{"compound": "YNiMnZn", "space_group": "R3m", "method": "r2SCAN", "density [g/cm³]": 6.189, "mean distance to the nearest neighbour [Å]": 2.561, "lattice constant a [Å]": 4.233, "lattice constant c [Å]": 13.90, "mean distance from the Mn site to its 10 nearest neighbours [Å]": 2.752}
{"compound": "Mg7ZnO8", "space_group": "Pmmm", "method": "HSE06", "calculated smallest direct gap [eV]": 5.956}
{"compound": "SrLa2Se4 (strontium lanthanum selenide)", "space_group": "Fd-3m", "method": "r2SCAN", "lattice constant a [Å]": 12.65, "density [g/cm³]": 4.468, "mean distance to the nearest neighbour [Å]": 3.004}
{"compound": "ZrPd6Sb (zirconium palladium antimonide)", "space_group": "P4/mmm", "method": "r2SCAN", "density of states within about 0.2 eV of the Fermi level [states/eV per atom]": 0.458}
{"compound": "Nb4S3Se5", "space_group": "P3m1", "method": "SCAN+rVV10", "density of states within about 0.4 eV of the Fermi level [states/eV per atom]": 0.698}
{"compound": "Ag4S5O", "space_group": "C2", "method": "r2SCAN", "density [g/cm³]": 5.174, "mean distance to the nearest neighbour [Å]": 2.276, "lattice constant a [Å]": 11.73, "lattice constant b [Å]": 4.484, "lattice constant c [Å]": 9.392, "β of the conventional cell [°]": 127.9}
{"compound": "Mg2PbSnSe4 (magnesium lead tin selenide)", "space_group": "P2/m", "method": "PBEsol", "formation energy [eV/atom]": -0.83}
{"compound": "K5RbTe2F2", "space_group": "I4/mmm", "method": "PBEsol", "longitudinal speed of sound in a polycrystal [km/s]": 3.566, "transverse speed of sound in a polycrystal [km/s]": 2.114, "elastic Debye temperature [K]": 226.5}
{"compound": "Al2In2NP2As", "space_group": "Pm", "method": "r2SCAN", "formation energy [eV/atom]": -0.52}
{"compound": "MnGaGe", "space_group": "P4/nmm", "system": "-2.4% biaxial strain in the (100) plane", "method": "PBEsol", "volume [Å³/atom]": 14.1}
{"compound": "Ru-Au compound RuAu3", "space_group": "Cmmm", "method": "HSE06", "remark": "without LO-TO splitting", "highest zone-center phonon [cm-1]": 170}
{"compound": "zircon-type HfSiO4", "system": "-3% uniaxial strain along [110], other dimensions held", "method": "PBEsol", "energy relative to the unstrained cell [meV/atom]": 9.512, "uniaxial stress, positive in tension [GPa]": -9.671}
{"compound": "Cu-Al compound Cu3Al5", "space_group": "Cmm2", "method": "PBEsol", "volume [Å³/atom]": 14.0}
{"compound": "Sr2Co3O5", "space_group": "Immm", "method": "PET-OMat-S (machine-learned potential)", "remark": "without LO-TO splitting", "highest zone-center phonon [cm-1]": 554}
{"compound": "ZrNbSn2Sb2 (zirconium niobium tin antimonide)", "space_group": "P4mm", "method": "MS-PBEl", "formation energy [eV/atom]": -0.38}
{"compound": "Mg3CdO4 (magnesium cadmium oxide)", "space_group": "Pmmm", "method": "HSE06", "volume [Å³/atom]": 10.4}
{"compound": "LiGaSTe", "space_group": "I2_12_12_1", "method": "r2SCAN", "hole mass (harmonic mean over directions) [m_e]": 0.457}
{"compound": "WSn3S6Te2", "space_group": "P3m1", "method": "PBEsol", "density of states within about 0.4 eV of the Fermi level [states/eV per atom]": 0.216}
{"compound": "Si4GeSn3", "space_group": "R3m", "system": "+1% biaxial strain in the (0001) plane", "method": "PBEsol", "remark": "without LO-TO splitting", "highest zone-center phonon [cm-1]": 442}
{"compound": "TiTe2 (titanium telluride)", "space_group": "P6_3mc", "measured": "TiTe2 (P-3m1): band gap 0 eV (metallic, no gap)", "method": "HSE12", "calculated band gap [eV]": 0.00}
{"compound": "CuNi4AlP (copper nickel aluminum phosphide)", "space_group": "P4/mmm", "method": "r2SCAN+rVV10", "volume [Å³/atom]": 11.3}
{"compound": "Sc4Nb3VSi4 (scandium niobium vanadium silicide)", "space_group": "I-42m", "method": "MACE-MPA-0 (machine-learned potential)", "remark": "doubtful: the cell and its end members may not have kept one structure", "energy of mixing from ScNbSi and ScVSi in the P4/nmm structure [meV/atom]": -2.489}
{"compound": "W-Pt-Cu compound WPtCu", "space_group": "P4/nmm", "method": "PET-OMat-S (machine-learned potential)", "lowest optical phonon at the zone centre (negative if imaginary) [cm⁻¹]": 44.66}
{"compound": "Hf-Pd-Hg compound Hf4PdHg", "space_group": "P4/mmm", "method": "r2SCAN", "volume [Å³/atom]": 20.4}
{"compound": "TiTa3N4 (titanium tantalum nitride)", "space_group": "P-6m2", "system": "on the lattice of TiMo3N4", "method": "PBEsol", "mean distance to the nearest neighbour [Å]": 2.136, "mean distance from the Ta site to its 6 nearest neighbours [Å]": 2.169}
{"compound": "Sc-Zr-Zn compound Sc2ZrZn3", "space_group": "P4/mmm", "method": "r2SCAN+SOC", "volume [Å³/atom]": 18.4}
{"compound": "BaPd2P2 (barium palladium phosphide)", "space_group": "P4/mmm", "method": "LAK", "formation energy [eV/atom]": -0.85}
{"compound": "La6Al2O (lanthanum aluminum oxide)", "space_group": "Fm-3m", "system": "-0.75% uniaxial strain along [110]", "method": "MACE-MPA-0 (machine-learned potential)", "lowest optical phonon at the zone centre (negative if imaginary) [cm⁻¹]": 18.30}
{"compound": "LaBiO2Te", "space_group": "I4mm", "method": "SCAN+rVV10", "hole mass (harmonic mean over directions) [m_e]": 0.538}
{"compound": "SnPt2Se6", "space_group": "P-3m1", "method": "HSE06+D3(BJ)", "lowest optical phonon at the zone centre (negative if imaginary) [cm⁻¹]": 30.25}
{"compound": "CaO4 (calcium oxide)", "space_group": "P2/m", "method": "rVV10", "remark": "without LO-TO splitting", "highest zone-center phonon [cm-1]": 1326}
{"compound": "Ca-Mg-Ga compound CaMgGa3", "space_group": "I-4m2", "system": "on the lattice of CaZnGa3", "method": "HSE06", "remark": "without LO-TO splitting", "highest zone-center phonon [cm-1]": 286}